crystal; space group; theory; remark; result; experiment
orthorhombic B16 Co5; Pmma, #51; RPBE//rev-vdW-DF2; not checked against measurements; enthalpy of formation -0.14 eV per atom; -
AlB2-type ZrB2; -; RPBE//rev-vdW-DF2; not checked against measurements; enthalpy of formation -1.00 eV per atom; formation enthalpy -326.6 kJ/mol (hexagonal, 298 K)
RuTi; Pm-3m; PBEsol on rescaled r2SCAN geometries; -; enthalpy of formation -0.75 eV per atom; formation enthalpy -154 kJ/mol (by calorimetry)
orthorhombic Pt7 Zn12; Pbam, #55; rev-vdW-DF2; not checked against measurements; enthalpy of formation -0.47 eV per atom; -
tetragonal Si2 W1; I4/mmm, #139; RPBE on rescaled r2SCAN geometries; -; enthalpy of formation -0.31 eV per atom; formation enthalpy -92 kJ/mol, or -0.318 eV/atom (MoSi2-type, C11b, 298 K)
Cu3Au-type TiZn3; -; r2SCAN+rVV10//rev-vdW-DF2; not checked against measurements; enthalpy of formation -0.23 eV per atom; -
Zr5Si4; P41212; rev-vdW-DF2; -; enthalpy of formation -0.91 eV per atom; formation enthalpy -195.3 kcal/mol (298 K)
trigonal C1 W2; P-31m, #162; PBEsol on r2SCAN geometries; -; enthalpy of formation (against diamond) -0.08 eV per atom; -
Ni4B3; Pnma; rev-vdW-DF2; not checked against measurements; enthalpy of formation -0.28 eV per atom; formation enthalpy -179.1 kJ/mol (orthorhombic, 298 K)
hexagonal Al3 Ir1; P63/mmc, #194; RPBE//rev-vdW-DF2; -; enthalpy of formation -0.65 eV per atom; -
Ti4P3; I-43d; RPBE//rev-vdW-DF2; not checked against measurements; enthalpy of formation (from solid Ti and black phosphorus) -1.14 eV per atom; -
tetragonal Si1 Ta2; I4/mcm, #140; rev-vdW-DF2; -; enthalpy of formation -0.52 eV per atom; formation enthalpy -30.7 kcal/mol (298 K)
orthorhombic Ni2Si; -; rev-vdW-DF2 in VASP; -; enthalpy of formation -0.54 eV per atom; formation enthalpy -33.6 kcal/mol (298 K)
orthorhombic I2 Mo1; Cmce, #64; optB88-vdW//rev-vdW-DF2; not checked against measurements; enthalpy of formation (from solid Mo and I₂ gas) -0.67 eV per atom; -
β-V2H; C2/m, #12; RPBE//rev-vdW-DF2; not checked against measurements; enthalpy of formation -0.10 eV per atom; -
tetragonal Al3 Ru2; I4/mmm, #139; r2SCAN+rVV10 on rescaled r2SCAN geometries; -; enthalpy of formation -0.76 eV per atom; -
orthorhombic P1 Sc3; Pnma, #62; optB88-vdW//rev-vdW-DF2; not checked against measurements; enthalpy of formation (from solid Sc and black phosphorus) -0.85 eV per atom; -
orthorhombic B3 Nb2; Cmcm, #63; optB88-vdW//rev-vdW-DF2; not checked against measurements; enthalpy of formation -0.73 eV per atom; -
triclinic WO3; -; optB88-vdW//rev-vdW-DF2; "not checked against measurements; has imaginary modes"; enthalpy of formation -2.38 eV per atom; formation enthalpy -843 kJ/mol (triclinic)
hexagonal Si3 Ti5; P63/mcm, #193; optB86b-vdW on r2SCAN geometries; -; enthalpy of formation -0.78 eV per atom; formation enthalpy -138.5 kcal/mol, or -0.7507 eV/atom (298 K)
Rh5Si3; Pbam; rev-vdW-DF2; -; enthalpy of formation -0.72 eV per atom; -
gamma-Ni2Zn11; -; optB88-vdW//rev-vdW-DF2; not checked against measurements; enthalpy of formation -0.14 eV per atom; -
hexagonal Al1 N1 Ti2; P63/mmc, #194; PBEsol on r2SCAN geometries; -; enthalpy of formation -1.29 eV per atom; -
marcasite RuP2; -; r2SCAN+rVV10//rev-vdW-DF2; not checked against measurements; enthalpy of formation (from solid Ru and black phosphorus) -0.70 eV per atom; -